First-principles data

DFT (PBEsol) run on trigonal AlCuNi (P3m1), +3.6% biaxial strain parallel to (101̄0) finished: volume = 12.5 Å³ per atom
SevenNet-l3i5 (machine-learned potential) run on rhombohedral Ni₂PdCo₂ (R3̄m), -1% biaxial strain parallel to (0001) finished: volume = 11.6 Å³ per atom
MACE-MPA-0 (machine-learned potential) run on NiAs-type VS (P6₃/mmc) finished: volume = 13.2 Å³ per atom [experimental value: volume = 14.21 Å³/atom (diffraction)]
PET-OMat-S+D3(BJ) (machine-learned potential) run on orthorhombic SiP2 (Pbam) finished: volume = 19.1 Å³ per atom [experimental value: SiP2 (Pa-3): volume = 15.28 Å³/atom (diffraction)]
r2SCAN meta-GGA run on cubic Laves phase Al₂Y, under 0.5 GPa finished: volume = 20.0 Å³ per atom
SevenNet-0 (machine-learned potential) run on monoclinic Zr₂HfGeO₈ (Cm) finished: volume = 13.8 Å³ per atom
r2SCAN meta-GGA run on Ta3Nb3Si4 (Amm2) finished: volume = 15.8 Å³ per atom
DFT-LDA run on 1T-NiTe2 (P-3m1), -1% biaxial strain in the (0001) plane finished: volume = 21.6 Å³ per atom [experimental value: unstrained NiTe2 (P-3m1): volume = 22.94 Å³/atom (diffraction)]
revPBE+D3(BJ) run on CuAu-I ordered InGaAs₂ (P4̄m2) finished: volume = 25.3 Å³ per atom
MACE-MPA-0 (machine-learned potential) run on trigonal Ge₃SiC₂ (P3m1), under 0.5 GPa (remark: doubtful: it relaxed to a cell whose proportions differ from the given one's by over 8%) finished: volume = 15.0 Å³ per atom
revPBE run on Ti (P6/mmm) finished: volume = 17.5 Å³ per atom [experimental value: Ti (P63/mmc): volume = 17.66 Å³/atom (diffraction)]
PBE+D3 run on Al4Se3S (P3m1), +1% uniaxial strain along [11-20] finished: volume = 24.5 Å³ per atom